Simulation summary

r2SCAN+D3(BJ) run on C5H9NO6S in P-1 (remark: doubtful) finished: me* = 4.33 m_0
r2SCAN meta-GGA run on La4Zn4Al3In in Pm finished: volume per atom = 23.7 Å^3/atom
LAK run on Hf6Al2O in P-3m1 (remark: doubtful: it includes the strain energy of another functional's geometry) finished: enthalpy of formation = -0.77 eV/atom
vdW-DF-C09 run on Mo4CrMn3 in P4/mmm finished: total magnetic moment per atom = 0.00 μ_B/atom
rMS-RPBEl run on Sc2AsSb in Imma (remark: doubtful: it includes the strain energy of another functional's geometry) finished: relative energy E_rel (reference: P4/mmm ordering) = -24.25 meV per atom
r2SCAN meta-GGA run on Mg2CdZnTe4 in C2 finished: me* = 0.16 m_0
DFT (PBEsol) run on HfZrFe4 in P-3m1, with the lattice vectors of HfTiFe4 finished: C13 = 62.53 GPa, C33 = 277.5 GPa, C44 = 80.27 GPa, maximum atom-resolved spin moment = 1.345 Bohr magnetons, Poisson's ratio (Voigt–Reuss–Hill average) = 0.206, vL (polycrystal) = 4.532 km s⁻¹
r2SCAN meta-GGA run on CaZrSeO6 in P312 (remark: doubtful) finished: hole conductivity effective mass (directional harmonic mean) = 5.715 m_0
DFT (PBEsol) run on Ni7Ge2Si2 in P3m1, P = 6 GPa finished: volume per atom = 11.3 Å^3/atom
GW (G₀W₀@HSE06) run on Ga2SbP in Pmc21, with the lattice vectors of Ga2AsP finished: theoretical minimum direct energy gap = 1.181 eV
r2SCAN meta-GGA run on cubic perovskite barium zirconium oxide, (110) plane strained biaxially by -1% (remark: doubtful) finished: hole conductivity effective mass (directional harmonic mean) = 1.258 m_0
r2SCAN meta-GGA run on Ta5Al in C2/m finished: shortest Al nearest-neighbour distance = 2.838 Å, maximum first-shell Al–neighbour separation r_max = 3.484 Å
DFT-LDA run on ZrNiSi2 in Pmn21 finished: theoretical VBM–CBM gap = 0.00 eV
PET-OMat-S (machine-learned potential) run on HfTiO4 in Cmmm finished: shear modulus (VRH average) = 102.3 GPa, polycrystalline Young's modulus (Hill) = 264.4 GPa, Poisson's ratio (Voigt–Reuss–Hill average) = 0.292, vL (polycrystal) = 7.121 km s⁻¹, polycrystalline transverse sound velocity = 3.857 km s⁻¹, Debye characteristic temperature from elastic data = 564.7 K
r2SCAN meta-GGA run on Ag3BiSe4 in Pc finished: DOS within ~0.4 eV of EF = 0.590 states/eV per atom, relative energy E_rel (reference: I-42m ordering) = 29.34 meV per atom
DFT (PBEsol) run on Y3PdIn5 in P-62m, under uniaxial strain of -1.5% in the [1-100] direction finished: volume per atom = 23.1 Å^3/atom
MS1 run on elemental manganese (Mn) in P63/mmc, pressure: 10 GPa, input structure: P63/mmc finished: DOS within ~0.2 eV of EF = 1.090 states/eV per atom
r2SCAN meta-GGA run on ScPd5Al4 in P4/mmm finished: DOS within ~0.2 eV of EF = 0.397 states/eV per atom
vdW-DF-cx run on Bi2InS4Cl in C2/m finished: B0 = 58 GPa
r2SCAN meta-GGA run on BaSr2Ti3O9 in P-3m1, +0.8% biaxial strain in the (0001) plane finished: out-of-plane strain ε⊥ for the (0001) orientation = -0.452 %
HSE06 hybrid DFT run on Na4LiI5 in R-3m, +2% biaxial strain in the (11-20) plane, other dimensions held finished: theoretical minimum direct energy gap = 4.559 eV, strain energy = 2.959 meV per atom, average in-plane stress (σxx + σyy)/2 (tensile > 0) = 0.702 GPa
DFT (PBEsol) run on CoPt3Al2 in P4mm, with the lattice vectors of CoNi3Al2 finished: DOS within ~0.2 eV of EF = 0.673 states/eV per atom
HSE06 hybrid DFT run on InPt5Pd2 in I4/mmm finished: enthalpy of formation = -0.29 eV/atom
rev-vdW-DF2 run on tantalum(IV) selenide (TaSe2) in R-3m, under uniaxial strain of +0.8% in the [1-100] direction finished: volume per atom = 22.4 Å^3/atom [experiment: unstrained TaSe2 (P63/mmc): volume 21.58 Å³/atom (diffraction)]